| Crystal | Symmetry | Case | Theory | Remark | Result | expt. |
|---|---|---|---|---|---|---|
| hexagonal boron nitride (BN) | No. 187 | - | DFT-LDA | - | average volume per atom 8.6 Å³ per atom | BN (F-43m): volume 5.91 Å³/atom (diffraction) |
| tetragonal PrNi2Si2 | No. 139 | - | r²SCAN+rVV10 | - | density of states within about 0.2 eV of the Fermi energy 0.731 states/eV per atom; spin polarisation near the Fermi level 4.78 %; largest local magnetic moment (spin contribution) 2.027 μB | - |
| TiMoS2Se2 | Pm | - | PBE+D3(BJ) | - | density of states within about 0.2 eV of the Fermi energy 0.603 states/eV per atom | - |
| orthorhombic ordered Zr0.75Hf0.25O2 | No. 38 | - | HSE06@PBE | - | calculated band gap 6.18 eV | - |
| trigonal Ga2SiTe | No. 156 | +2% biaxial strain in the (0001) plane, other dimensions held | PET-OMat-S+D3(BJ) (machine-learned potential) | without LO-TO splitting | highest phonon wavenumber at q = 0 (without LO–TO splitting) 344 cm-1 | - |
| rhombohedral ordered ZnS0.5Te0.5 | No. 160 | +0.8% biaxial strain in the (0001) plane | HSE06@PBE | - | calculated band gap 1.15 eV | unstrained ZnS0.5Te0.5 (alloy): band gap 2.36 eV |
| monoclinic PtNi3GeSi3 | No. 6 | at 9 GPa | WC | - | density of states within about 0.2 eV of the Fermi energy 0.282 states/eV per atom | - |
| Cu3In2AlO6 | C2/m | at 3 GPa | GGA-PBE | - | electron effective mass m* 0.50 m_0 | - |
| rhombohedral ordered Mg0.6Zn0.4O | No. 166 | +1.5% uniaxial strain along [0001] | GGA-PBE | - | cell parameter a 3.021 angstrom; lattice parameter c 37.66 angstrom; crystal density 4.749 g/cc; mean nearest-neighbour (NN) spacing 2.140 angstrom; smallest first-neighbour distance of magnesium 2.122 angstrom; longest Mg bond length in the first coordination shell 2.141 angstrom | - |
| MgZn2O3 | Imm2 | - | mBJ | doubtful | hole effective mass (harmonic mean over directions) 1.221 m_0 | - |
| Heusler Co2MnSi | Fm-3m | - | DFT-LDA | - | average volume per atom 10.4 Å³ per atom | volume 11.09 Å³/atom (diffraction) |
| tetragonal ordered Hf0.4Zr0.2Ti0.4N | No. 139 | +1.5% biaxial strain in the (001) plane, other dimensions held | PET-OMat-S (machine-learned potential) | - | strain energy Es 9.445 meV atom⁻¹; average in-plane stress (tensile positive) 8.694 GPa | - |
| monoclinic ordered W0.5Mo0.5O3 | No. 11 | - | SevenNet-0 (machine-learned potential) | - | lowest optical phonon frequency at Γ (imaginary shown as negative) -103.1 cm-1 | - |
| SnMoS4 | - | free-standing 2D crystal, +2% biaxial strain in its plane | CHGNet 0.3.0 (machine-learned potential) | - | strain energy Es 6.157 meV atom⁻¹; average in-plane stress σ2D (+ tensile, − compressive) 1.477 N/m | - |
| orthorhombic TiVW2N2 | No. 20 | -3% biaxial strain in the (001) plane, other dimensions held | GGA-PBE | - | calculated band gap 0.00 eV | - |
| Cd2ZnSe3 | I-4m2 | - | GGA-PBE | - | average volume per atom 27.6 Å³ per atom | - |
| ReSSe | - | free-standing 2D crystal, on the lattice of WSSe | DFT-LDA | - | density of states within about 0.2 eV of the Fermi energy 1.039 states/eV per atom | - |
| HfNbTi2Si4 | Pmm2 | - | PET-MAD-S 1.6 (machine-learned potential) | - | heat of formation -0.46 eV per atom | - |
| trigonal LiTi3Se6 | No. 164 | +1.2% biaxial strain in the (0001) plane | PBE+D3(BJ) | - | density of states within about 0.2 eV of the Fermi energy 0.446 states/eV per atom; strain energy Es 2.524 meV atom⁻¹; average in-plane stress (tensile positive) 1.707 GPa | - |
| orthorhombic CoNi3Si8 | No. 65 | +1.6% uniaxial strain along [010] | r²SCAN | - | average volume per atom 12.8 Å³ per atom | - |
| hexagonal HfVN2 | No. 187 | - | GGA-PBE | doubtful | avg. Fermi velocity vF 3.167 10⁵ m/s | - |
| monoclinic ordered W0.5Mo0.5 | No. 12 | - | GGA-PBEsol | - | density of states within about 0.2 eV of the Fermi energy 0.541 states/eV per atom | - |
| rhombohedral elemental antimony | No. 166 | +4.5% shear strain between [0001] and [1-100] | DFT-LDA | doubtful: the k-mesh, or the interpolation on it, may be too coarse | density of states within about 0.2 eV of the Fermi energy 0.097 states/eV per atom | - |
| cubic MgLu | No. 221 | on the lattice of MgLa | GGA-PBEsol | - | mean nearest-neighbour (NN) spacing 3.385 angstrom; average Lu-site bond length (8 nearest neighbors) 3.385 angstrom | - |